GaHSiSr [P3m1] / r2SCAN meta-GGA / volume: 19 Å³/atom; vs expt.: volume = 19.00 Å³/atom (diffraction)
AlO<sub>6</sub>ScZn<sub>3</sub> [R3m] / r2SCAN+rVV10 / volume: 11 Å³/atom
NiAs-type RhTe / r2SCAN+rVV10 / volume: 20 Å³/atom; vs expt.: volume = 19.51 Å³/atom (diffraction)
Pd6InPo2 [I4mm] / r2SCAN meta-GGA / volume: 20 Å³/atom
ThRuB2 [Pnma] / DFT (PBE) / volume: 14 Å³/atom
H<sub>5</sub>Hg<sub>2</sub>Zr<sub>3</sub> [P4/nmm] / r2SCAN+rVV10 / volume: 12 Å³/atom
AgInO<sub>7</sub>P<sub>2</sub> [P2<sub>1</sub>/c] / r2SCAN meta-GGA / volume: 13 Å³/atom; vs expt.: volume = 12.82 Å³/atom (296 K, diffraction)
Pt<sub>2</sub>SnTi [Fm-3m] / r2SCAN+rVV10 / volume: 17 Å³/atom
cubic Laves phase Al<sub>2</sub>Y / r2SCAN meta-GGA / volume: 20 Å³/atom
Ag<sub>3</sub>O<sub>4</sub>P [P-43n] / r2SCAN meta-GGA / volume: 14 Å³/atom; vs expt.: volume = 13.68 Å³/atom (diffraction)
CuZn2ScS4 [R3m] / r2SCAN meta-GGA / volume: 19 Å³/atom
STeTi [P3m1] / r2SCAN+rVV10 / volume: 23 Å³/atom